formula  space group  system  method  remark  result  experiment
cubic sodium tantalum oxide  Pm-3m, no. 221  -  LDA  doubtful  hole eff. mass (directional harmonic avg.) 1.583 m_e  -
Ga5AlP4As2  P3m1, no. 156  uniaxial [11-20] strain of +1.6%, laterally clamped  PBEsol  doubtful  effective mass of electrons 0.23 m_e  -
BiRuFe2O6  R3, no. 146  -  SevenNet-l3i5 (machine-learned potential)  -  average volume per atom 12.3 Å^3/atom  -
tantala (Ta2O5)  Cmmm, no. 65  uniaxial strain ∥ [001]: +3%  RPBE  -  E(ε) − E(0) 24.24 meV/atom; stress along the uniaxial loading direction (positive for tension) 17.55 GPa  -
PbAl2ZrO6  P4/mmm  -  PBE  -  ΔHf -2.52 eV per atom  -
NiAs-type PtPb  -  (10-10) in-plane biaxial strain of -0.5%  PBEsol  -  c 5.438 angstrom; density 15.38 g/cm^3; average nearest-neighbor distance ⟨dNN⟩ 2.773 angstrom; shortest Pt–X distance (X in the first shell) 2.719 angstrom; longest Pt–neighbour distance in the first coordination sphere 2.831 angstrom; strain perpendicular to the (10-10) plane 0.612 %  unstrained PtPb (anti-NiAs type, P63/mmc): a = 4.258, c = 5.467 Å (298 K)
Cu2Br3  R-3c, no. 167  -  r2SCAN  -  magnetic moment 0.20 Bohr magnetons per atom  -
ordered Mg0.5Zn0.5Se  P3m1, no. 156  uniaxial strain ∥ [11-20]: +2.25%  RPBE+D3  -  calculated Eg 1.63 eV  -
IrPt2NiSi4  Pm  +0.75% biaxial strain in the (100) plane  PBE  -  lattice parameter along the a axis 5.409 angstrom; b lattice parameter 3.563 angstrom; c 6.038 angstrom; density 10.75 g/cm^3; average nearest-neighbor distance ⟨dNN⟩ 2.402 angstrom; shortest Si–X distance (X in the first shell) 2.371 angstrom  -
CaCu2O4  I41/a, no. 88  (001) in-plane biaxial strain of -4.5%, no out-of-plane cell relaxation  BLYP+D3  -  calculated Eg 0.70 eV  -
chalcopyrite silver indium telluride  -  -  r2SCAN  without LO-TO splitting  top zone-centre optical mode 164 1/cm  highest zone-centre phonon 168 cm⁻¹ (far-infrared reflectivity)
ordered In0.5Ga0.5S  -  2D form  HSE06@PBE  doubtful  valence band maximum below the vacuum level 6.75 eV  -
SnSi7C8  P3m1  +1.2% biaxial strain in the (0001) plane  PBEsol  -  average volume per atom 11.2 Å^3/atom  -
open-framework silicon (Si24)  Cmcm, no. 63  -  GLLB-SC  -  hole eff. mass (directional harmonic avg.) 0.316 m_e  Si (diamond, Fd-3m): hole mass 0.52 m_e (300 K)
BaSnHfTiO6  F-43m, no. 216  -  MACE-MPA-0+D3(BJ) (machine-learned potential)  -  ΔHf -3.00 eV per atom  -
bismuth antimonate (BiSbO4)  P-4m2, no. 115  -  PBE  -  DOS within ~0.2 eV of EF 0.251 states/eV per atom  -
alpha-SnSe  Pnma  +1.2% shear strain between [001] and [100]  rVV10  without LO-TO splitting  top zone-centre optical mode 173 1/cm  -
ordered Sc0.25In0.25Al0.5N  Pm, no. 6  -  GW (G0W0 from PBE)  -  calculated Eg 3.27 eV  -
rock-salt strontia  -  -  MACE-MPA-0 (machine-learned potential)  -  average volume per atom 17.6 Å^3/atom  volume 17.19 Å³/atom (298 K, diffraction)
LiPt  P-6m2  -  PBE  -  DOS within ~0.2 eV of EF 0.320 states/eV per atom; average vF 8.564 10⁵ m/s  -
NbSeTe  P-6m2, no. 187  -  r2SCAN+rVV10  -  DOS within ~0.2 eV of EF 1.021 states/eV per atom  -
ordered Mg0.5Zn0.5Te  P3m1, no. 156  (0001) in-plane biaxial strain of +2.4%, no out-of-plane cell relaxation  PBE+D3  -  hole eff. mass (directional harmonic avg.) 0.305 m_e; E(ε) − E(0) 9.917 meV/atom; mean in-plane stress (negative in compression) 2.089 GPa  -
Mg8S5Se3  P3m1  -  HSE03  -  calculated Eg 3.47 eV  -
InB3P4  P-43m, no. 215  -  PBE  -  average volume per atom 15.0 Å^3/atom  -
ordered Zr0.5Ti0.5O2  I-4m2, no. 119  (001) in-plane biaxial strain of +2%  PBEsol  -  strain perpendicular to the (001) plane -2.515 %  -
ordered Ge0.5Si0.5O2  P2, no. 3  uniaxial [001] strain of -1.5%, laterally clamped  r2SCAN  -  average nearest-neighbor distance ⟨dNN⟩ 1.651 angstrom; shortest O–X distance (X in the first shell) 1.615 angstrom; longest O–neighbour distance in the first coordination sphere 1.742 angstrom  -
ZrSiC2  P3m1, no. 156  under 3 GPa pressure  PBEsol  -  average volume per atom 12.9 Å^3/atom  -
TaNb2Ru9  P4/mmm, no. 123  -  PBE  -  lattice parameter along the a axis 3.892 angstrom; c 11.69 angstrom; density 11.97 g/cm^3; average nearest-neighbor distance ⟨dNN⟩ 2.751 angstrom; shortest Ta–X distance (X in the first shell) 2.752 angstrom; longest Ta–neighbour distance in the first coordination sphere 2.755 angstrom  -
Ge7Si5  Cm  -  Tersoff (force field)  -  bulk modulus B0 84 GPa  -
BiSbSe3  -  2D form  PET-OMAD-S (machine-learned potential)  -  in-plane ⟨Y2D⟩ 46.66 N/m  -
ordered Mg0.5Cd0.5S0.5Te0.5  P3m1, no. 156  (0001) in-plane biaxial strain of +3%, no out-of-plane cell relaxation  PET-OMAD-S (machine-learned potential)  -  E(ε) − E(0) 14.77 meV/atom; mean in-plane stress (negative in compression) 2.596 GPa  -
P2TeO8  C2/m, no. 12  -  HSE06@PBE  -  calculated minimum direct energy gap 2.762 eV  -